Computed values

Ga5AlAs6 [C222]
functional: PBE
m_e*: 0.03 m0

LiMo3S6 [P-3m1], at 3 GPa
functional: GFN1-xTB (tight binding)
calculated electronic band gap: 0.00 eV

Co15Al4 [P4/mmm]
functional: WC
remark: doubtful: it includes the strain energy of another functional's geometry
ΔH_f: -0.04 eV atom⁻¹

Li2SeO [P63mc], on the lattice of Li2SO
functional: LDA
D(E) averaged from about 0.2 eV below to about 0.2 eV above E_F: 0.217 states/eV per atom

VReS4, sheet, +4.5% uniaxial strain along a shortest lattice vector
functional: r²SCAN
conduction band minimum below the vacuum level: 4.93 eV

Ga8P3NAs4 [R3m], +1.5% biaxial strain in the (0001) plane, other dimensions held
functional: HSE06
calculated electronic band gap: 0.00 eV

Mo2C [Pbcn]
functional: LDA
remark: without LO-TO splitting
highest-frequency Γ mode without LO–TO splitting: 723 cm-1

Mg8S4Se3Te [P3m1]
functional: r²SCAN
m_e*: 0.26 m0

diopside (CaMgSi2O6) [C2/c], +2% biaxial strain in the (001) plane
functional: PBE+D3(BJ)
calculated E_g^dir: 5.030 eV

Se [Pmma], +2.4% biaxial strain in the (100) plane
functional: vdW-DF2
V/N: 27.4 Å3/atom
measured: unstrained Se (P21/c): volume 30.28 Å³/atom (diffraction)

HfZrTi2O8 [P2]
functional: r²SCAN
ΔH_f: -3.57 eV atom⁻¹

HfTaMoC3 [P-3m1], -2.25% uniaxial strain along [11-20]
functional: r²SCAN
V/N: 11.2 Å3/atom

TaReS2Se2 [P-6m2]
functional: PBE+D3(BJ)
ΔH_f: -0.59 eV atom⁻¹

GaAl2B2As5 [Imm2], -3% uniaxial strain along [100], other dimensions held
functional: mBJ
m_e*: 0.39 m0

LiAgGa2Si2 [P-3m1]
functional: PBE
remark: doubtful
unit-cell parameter a: 4.134 Å
cell parameter along the c axis: 7.247 Å
shortest bond length from Ga to its first coordination sphere: 2.443 Å
distance from Ga to its farthest first-shell neighbor: 2.796 Å

Hf3VO8 [Pmmm]
functional: MACE-MPA-0 (machine-learned potential)
V/N: 10.5 Å3/atom